Simulation summary

Compound	Symmetry	Functional	Computed band gap [eV]	experiment
Ca5Os2H12	No. 8	r2SCAN	0.48	-
ScNbO4	No. 30	r2SCAN+U	3.82	ScNbO4 (monoclinic wolframite-type, P2/c): band gap = 4.8 eV (powder, UV-vis diffuse reflectance)
α-Ga2O3	No. 167	r2SCAN	3.55	band gap = 5.1 eV (α, corundum)
KSc(CO3)2	No. 148	HSE06	5.82	-
KNaBr2	No. 166	DD-r2SCANH with spin-orbit coupling	7.28	-
CaAl2SiO6	C2	DD-r2SCANH	8.53	-
Ca2SbCl	No. 141	HSEsol	1.59	-
K2C3O4F6	No. 8	PBE0	8.36	-
Sr2(BN2)(N3)	No. 166	HSE06	3.30	-
Mn2ScTaO6	R3	HSE06	4.22	-
I6BrCl	No. 1	HSE06	1.77	-
Lu2HfO4S	No. 63	HSE06	4.37	-
Cs2CuSb	P42/m	HSE06	1.79	-
KBaBr3	No. 148	r2SCAN+rVV10	5.04	-
chalcopyrite BeSiN2	-	HSE06	4.87	-
LaGdAl2O6	No. 155	r2SCAN	4.21	-